Simulation summary

We ran PET-OMat-S (machine-learned potential) on CrB-type YGe and found that its volume is 23 Å³/atom.
We ran PBE+U on Bi2Ti2V2O11 [P1] and found that its largest spin moment on one atom is 1.050 μB.
Measurements on Mg2TiO4 (alloy, Fd-3m) find a highest zone-centre phonon of 728 cm⁻¹ (Raman spectroscopy). When normal spinel Mg2TiO4 is calculated with PBEsol (remark: without LO-TO splitting), the top optical phonon is 768 cm-1.
When CdSnO2 (cadmium tin oxide) [P4mm, No. 99] is calculated with HSE06@PBE, the computed smallest direct gap is 1.435 eV.